Computed values

BaBi2O4 (space group C2/m), biaxially strained by -1.2% in the (100) plane by r2SCAN+D3(BJ) -> total energy per atom referenced to zero strain 1.253 meV atom⁻¹, mean in-plane normal stress in the tension-positive convention -0.912 GPa
monoclinic gallium sesquioxide, biaxially strained by -1.5% in the (001) plane by DFT-PBEsol (remark: without LO-TO splitting) -> highest optical phonon frequency at Γ 740 1/cm; vs measured: unstrained Ga2O3 (monoclinic beta, C2/m): highest zone-centre phonon = 766.7 cm⁻¹ (single crystal, 300 K, Raman scattering)
rutile germanium(IV) oxide (space group P42/mnm) by GW (G0W0 from r2SCAN) -> calculated energy band gap 4.30 eV; vs measured: band gap = 4.6 eV (rutile, single crystal, spectroscopic ellipsometry)
TaRuNiAl (space group F-43m) by RPA@PBEsol (remark: doubtful: it includes the strain energy of another functional's geometry) -> formation energy -0.47 eV per atom
SrRh2B2N (space group I4/mmm), at 10 GPa by SevenNet-l3i5 (machine-learned potential) (remark: without LO-TO splitting) -> highest optical phonon frequency at Γ 1159 1/cm
HfRePtSe6 (space group P3m1) by rVV10 -> magnetic moment per atom 0.10 Bohr magnetons per atom
TiGeO4 (space group I-4m2), +2.4% (001) biaxial strain, out-of-plane dimension fixed by DFT-PBEsol -> average distance from each atom to its closest neighbor 1.924 angstrom, minimum first-shell distance around Ti 1.966 angstrom, distance from titanium to the furthest atom in its first coordination sphere 1.998 angstrom
HfTiTe4 (space group P2/m), at a pressure of 1.5 GPa by rVV10 (remark: without LO-TO splitting) -> highest optical phonon frequency at Γ 234 1/cm